Nb$_{2}$Re$_{2}$S$_{5}$Te$_{3}$ (P3m1, trigonal), (0001) biaxial strain, ε = -2%
functional: LDA
D(E) averaged from about 0.4 eV below to about 0.4 eV above E$_{F}$: 0.689 states/eV per atom

Mo$_{2}$Pd$_{3}$Au$_{3}$ (Pmmn, orthorhombic)
functional: PBEsol
D(E) averaged from about 0.4 eV below to about 0.4 eV above E$_{F}$: 1.047 states/eV per atom
spin polarization P close to the Fermi level: 5.76 %
largest atomic spin magnetic moment: 0.588 μB

Ru$_{3}$PtNi$_{2}$ (Pmma, orthorhombic), using the Fe$_{3}$PtNi$_{2}$ cell parameters
functional: rSCAN
D(E) averaged from about 0.4 eV below to about 0.4 eV above E$_{F}$: 1.213 states/eV per atom

MoWB (P4/mbm)
functional: r2SCAN
D(E) averaged from about 0.4 eV below to about 0.4 eV above E$_{F}$: 0.548 states/eV per atom
arithmetic mean of the Voigt and Reuss shear moduli: 164.5 GPa
Hill-averaged Young's modulus: 421.9 GPa
elastic constant C$_{11}$: 545.0 GPa
elastic constant C$_{12}$: 196.3 GPa
elastic constant C$_{13}$: 229.8 GPa

Hf8FeCoZn2 (I4/mmm)
functional: r2SCAN
D(E) averaged from about 0.4 eV below to about 0.4 eV above E$_{F}$: 0.680 states/eV per atom
spin polarization P close to the Fermi level: -11.74 %
arithmetic mean of the Voigt and Reuss shear moduli: 63.55 GPa
Hill-averaged Young's modulus: 162.8 GPa
elastic constant C$_{11}$: 194.1 GPa
elastic constant C$_{12}$: 90.38 GPa

TiRu$_{6}$Si$_{5}$ (Cmmm, orthorhombic)
functional: HSE06
D(E) averaged from about 0.4 eV below to about 0.4 eV above E$_{F}$: 0.091 states/eV per atom

NbMo$_{2}$PtTe$_{8}$ (P2/m, monoclinic)
functional: LDA (VWN)
D(E) averaged from about 0.4 eV below to about 0.4 eV above E$_{F}$: 0.703 states/eV per atom

W4Ge3Si5 (Cm), +2.4% biaxial strain in the (010) plane
functional: r2SCAN
D(E) averaged from about 0.4 eV below to about 0.4 eV above E$_{F}$: 0.160 states/eV per atom
strain energy: 25.24 meV per atom
average in-plane stress (tensile positive): 11.45 GPa

USb$_{2}$ (Pnma, orthorhombic)
functional: r2SCAN
D(E) averaged from about 0.4 eV below to about 0.4 eV above E$_{F}$: 0.809 states/eV per atom
spin polarization P close to the Fermi level: 56.56 %
largest atomic spin magnetic moment: 2.405 μB
experiment: USb2 (P4/nmm): ordered moment = 1.9 μB (for U, at a low temperature, by neutron diffraction, on a single crystal)

TaMoSi$_{2}$C$_{4}$ (P3m1, trigonal), 40% unlike-species pairs, P3m1 ordering
functional: OFR2
D(E) averaged from about 0.4 eV below to about 0.4 eV above E$_{F}$: 0.438 states/eV per atom

Nb$_{2}$Cu$_{3}$Ir (P6$_{3}$/mmc, hexagonal)
functional: OFR2
D(E) averaged from about 0.4 eV below to about 0.4 eV above E$_{F}$: 0.905 states/eV per atom

Ni$_{3}$GeSe$_{4}$ (Amm2, orthorhombic)
functional: HSE06
D(E) averaged from about 0.4 eV below to about 0.4 eV above E$_{F}$: 0.563 states/eV per atom

Pb$_{3}$Nb$_{2}$TiO$_{9}$ (P-3m1, trigonal), using the Ba$_{3}$Nb$_{2}$TiO$_{9}$ cell parameters
functional: r2SCAN
D(E) averaged from about 0.4 eV below to about 0.4 eV above E$_{F}$: 0.322 states/eV per atom
arithmetic mean of the Voigt and Reuss shear moduli: 54.43 GPa
Hill-averaged Young's modulus: 146.4 GPa
elastic constant C$_{11}$: 226.6 GPa
elastic constant C$_{12}$: 123.7 GPa
elastic constant C$_{13}$: 125.3 GPa

Fe$_{7}$SnAl$_{4}$ (P-3m1, trigonal), using the Fe$_{7}$GaAl$_{4}$ cell parameters
functional: PBEsol
D(E) averaged from about 0.4 eV below to about 0.4 eV above E$_{F}$: 0.835 states/eV per atom
spin polarization P close to the Fermi level: -9.26 %
largest atomic spin magnetic moment: 2.168 μB

NbSn$_{2}$ (Fddd, orthorhombic), pressure: 3 GPa
functional: PBEsol
D(E) averaged from about 0.4 eV below to about 0.4 eV above E$_{F}$: 0.517 states/eV per atom

Hf$_{6}$SiAs$_{2}$ (P3, trigonal)
functional: r2SCAN
D(E) averaged from about 0.4 eV below to about 0.4 eV above E$_{F}$: 0.401 states/eV per atom

ordered PtS$_{1.5}$Te$_{0.5}$ (C2/m, monoclinic)
functional: rMS-RPBEl
D(E) averaged from about 0.4 eV below to about 0.4 eV above E$_{F}$: 0.132 states/eV per atom

Zr$_{3}$IrCoNiAl$_{3}$ (P-6, hexagonal)
functional: LDA
D(E) averaged from about 0.4 eV below to about 0.4 eV above E$_{F}$: 0.553 states/eV per atom

ZrMnPt2 (I-4m2), spins parallel
functional: AM05
D(E) averaged from about 0.4 eV below to about 0.4 eV above E$_{F}$: 0.524 states/eV per atom
spin polarization P close to the Fermi level: -43.24 %
largest atomic spin magnetic moment: 3.346 μB

NbPt3S4Se4 (P3m1), at 1 GPa
functional: r2SCAN+D3(BJ)
D(E) averaged from about 0.4 eV below to about 0.4 eV above E$_{F}$: 0.263 states/eV per atom

AgAu$_{2}$Al$_{3}$In (Amm2, orthorhombic)
functional: mBEEF
D(E) averaged from about 0.4 eV below to about 0.4 eV above E$_{F}$: 0.366 states/eV per atom

Fe$_{5}$Ni$_{6}$Ge (Immm, orthorhombic)
functional: SOGGA11
D(E) averaged from about 0.4 eV below to about 0.4 eV above E$_{F}$: 0.953 states/eV per atom
spin polarization P close to the Fermi level: -38.10 %
largest atomic spin magnetic moment: 2.565 μB

Cr$_{3}$MnSe$_{8}$ (R-3m, rhombohedral), (0001)-plane biaxial strain: -4.5%, cell clamped out of plane
functional: r2SCAN-L
D(E) averaged from about 0.4 eV below to about 0.4 eV above E$_{F}$: 0.473 states/eV per atom
spin polarization P close to the Fermi level: 64.81 %
largest atomic spin magnetic moment: 2.967 μB

Mn$_{7}$Fe$_{2}$O$_{6}$ (C2/m, monoclinic)
functional: PBEsol
D(E) averaged from about 0.4 eV below to about 0.4 eV above E$_{F}$: 0.659 states/eV per atom
spin polarization P close to the Fermi level: 29.15 %
largest atomic spin magnetic moment: 2.961 μB

Y$_{2}$FeC (Immm, orthorhombic), NSP calculation
functional: r2SCAN-L
D(E) averaged from about 0.4 eV below to about 0.4 eV above E$_{F}$: 0.885 states/eV per atom

AuZnAs (P4/nmm, tetragonal)
functional: AM05
remark: doubtful
D(E) averaged from about 0.4 eV below to about 0.4 eV above E$_{F}$: 0.384 states/eV per atom

SrCa$_{3}$Hf$_{4}$Sb$_{8}$ (R-3m, rhombohedral), pressure: 2 GPa
functional: r2SCAN
D(E) averaged from about 0.4 eV below to about 0.4 eV above E$_{F}$: 0.192 states/eV per atom

CsErCdTe$_{3}$ (Cmcm, orthorhombic), [001] axis strained uniaxially by +1.5%
functional: PBEsol
D(E) averaged from about 0.4 eV below to about 0.4 eV above E$_{F}$: 0.866 states/eV per atom
spin polarization P close to the Fermi level: -73.66 %
largest atomic spin magnetic moment: 2.619 μB
strain energy: 1.196 meV per atom
uniaxial tensile stress (negative in compression): 0.677 GPa

VPdPt (Fmm2, orthorhombic)
functional: r2SCAN+SOC
D(E) averaged from about 0.4 eV below to about 0.4 eV above E$_{F}$: 0.732 states/eV per atom

C$_{16}$H$_{8}$Br$_{8}$GaS$_{4}$Se$_{8}$ (C2/c, monoclinic), [001] axis strained uniaxially by +1%
functional: r2SCAN+D3(BJ)-ATM
D(E) averaged from about 0.4 eV below to about 0.4 eV above E$_{F}$: 0.069 states/eV per atom

Mo$_{3}$Sb$_{7}$ (Im-3m, cubic), [001] axis strained uniaxially by -2%
functional: LDA
D(E) averaged from about 0.4 eV below to about 0.4 eV above E$_{F}$: 0.816 states/eV per atom

CrCo2Ni9 (P4/mmm)
functional: HISS
D(E) averaged from about 0.4 eV below to about 0.4 eV above E$_{F}$: 0.279 states/eV per atom
spin polarization P close to the Fermi level: -24.55 %
largest atomic spin magnetic moment: 2.932 μB